First-principles data

When GeV3OS4 [P-1] is calculated with r2SCAN+rVV10, the mean atomic volume is 17 Å3/atom.

When OsTi2O6 [P21/c] is calculated with r2SCAN+U, the mean atomic volume is 10 Å3/atom.

We ran r2SCAN+rVV10 on PdFe2S4 [P-4m2] and found that its mean atomic volume is 17 Å3/atom.

When WAlLa2N5 [P4/nmm] is calculated with DFT (r2SCAN), the mean atomic volume is 15 Å3/atom.

We ran r2SCAN+U+rVV10 on PtMn2O6 [P-31m] and found that its mean atomic volume is 11 Å3/atom.

When Hf11N12 [R-3m] is calculated with DFT (r2SCAN), the mean atomic volume is 12 Å3/atom.

We ran r2SCAN+U on Ti3SrO4 [P-1] and found that its mean atomic volume is 14 Å3/atom.

When Y2SbO5 [P-1] is calculated with r2SCAN+rVV10, the mean atomic volume is 14 Å3/atom.

When Cu2LaCaO4 [Pmma] is calculated with hybrid DFT (HSE06), the mean atomic volume is 15 Å3/atom.

When PtNiGeO5 [P-1] is calculated with r2SCAN+U, the mean atomic volume is 10 Å3/atom.

We ran DFT (r2SCAN) on AuPdZrYBa [P4/nmm] and found that its mean atomic volume is 26 Å3/atom.

When Bi2Be3P4 [P-3m1] is calculated with r2SCAN+rVV10, the mean atomic volume is 17 Å3/atom.

When Zr3Se7 [C2/m] is calculated with r2SCAN+rVV10, the mean atomic volume is 26 Å3/atom.

We ran DFT (r2SCAN) on SnGe2Sb [Imma] and found that its mean atomic volume is 29 Å3/atom.

We ran rev-vdW-DF2 on CuLa3S5 [P63/mcm] and found that its mean atomic volume is 22 Å3/atom.

As measured, GdCd4O(BO3)3 (Cm) has a volume of 12.04 Å³/atom (293 K, diffraction). When GdCd4O(BO3)3 [Cm] is calculated with DFT (r2SCAN), the mean atomic volume is 12 Å3/atom.

We ran DFT (r2SCAN) on Sn2Al3F17 [Cm] and found that its mean atomic volume is 13 Å3/atom.

When ZnCoTa2 [P4/nmm] (non-spin-polarized) is calculated with DFT (r2SCAN), the mean atomic volume is 15 Å3/atom.

When MoWNbZr3B2N4 [Amm2] is calculated with DFT (r2SCAN), the mean atomic volume is 11 Å3/atom.

We ran DFT (r2SCAN) on Pb2Mg3Na2 [R-3m] and found that its mean atomic volume is 27 Å3/atom.

When NiBaC [P21/m] is calculated with DFT (r2SCAN), the mean atomic volume is 21 Å3/atom.

When Ni4VTi5 [P4/m] is calculated with DFT (r2SCAN), the mean atomic volume is 14 Å3/atom.

We ran r2SCANh on W2O5I2 [Fmm2] and found that its mean atomic volume is 20 Å3/atom.

When HgAuCs [Pnma] is calculated with DFT (r2SCAN), the mean atomic volume is 39 Å3/atom.

When Zr3Ti3MnSb2 [P-62m] is calculated with DFT (r2SCAN), the mean atomic volume is 20 Å3/atom.

As measured, Zr2Na4Ge3O12 (R-3) has a volume of 13.77 Å³/atom (diffraction). We ran hybrid DFT (HSE06) on NASICON-type Zr2Na4Ge3O12 and found that its mean atomic volume is 14 Å3/atom.

When Sr2GeO3 [P63cm] is calculated with DFT (r2SCAN), the mean atomic volume is 16 Å3/atom.

When MgIr2Si4O12 [P-1] is calculated with r2SCAN+rVV10, the mean atomic volume is 12 Å3/atom.

When SrInO4N [P1] is calculated with DFT (r2SCAN), the mean atomic volume is 16 Å3/atom.

We ran r2SCAN+rVV10 on Sr2Au2SbAs [Pmmn] and found that its mean atomic volume is 26 Å3/atom.

When TaRhNi4O8 [Immm] is calculated with r2SCAN+U, the mean atomic volume is 11 Å3/atom.

When Au4Cu2La [P21/c] is calculated with DFT (r2SCAN), the mean atomic volume is 18 Å3/atom.